Computed values

When Mg1 O2 S1 V1 (#123) is calculated with DFT (PBE) (remark: doubtful), the DOS spin polarization near EF is 72.85 %. We ran HSEsol on a 2D form of Cd1 S1 Se1 Sn1 (remark: doubtful) and found that its IP is 4.51 eV. When O6 Sc1 Sr2 Ta1 (#123) (shear strain of +5.4% between the [110] and [001] directions) is calculated with DFT (PBEsol) (remark: doubtful), the electron effective mass is 0.43 m0. When Co2 Ge1 Si1 Ti2 (#187) is calculated with DFT-LDA (remark: doubtful: it includes the strain energy of another functional's geometry), the E_f is -0.31 eV per atom. When LaScO3 (P3m1) is calculated with SevenNet-l3i5 (machine-learned potential) (remark: without LO-TO splitting), the top zone-centre optical mode is 559 cm⁻¹. When Au1 Cu1 O8 Re2 (#82) is calculated with MACE-MPA-0+D3(BJ) (machine-learned potential), the atomic volume is 14.3 Å³/atom. When NbReS2Se2 (P3m1) is calculated with revPBE, the calculated band gap is 0.00 eV. When Cs1 O6 Te2 (#227) is calculated with r²SCAN+D4, the atomic volume is 15.7 Å³/atom. Experiment gives it a volume of 15.27 Å³/atom (233 K, diffraction).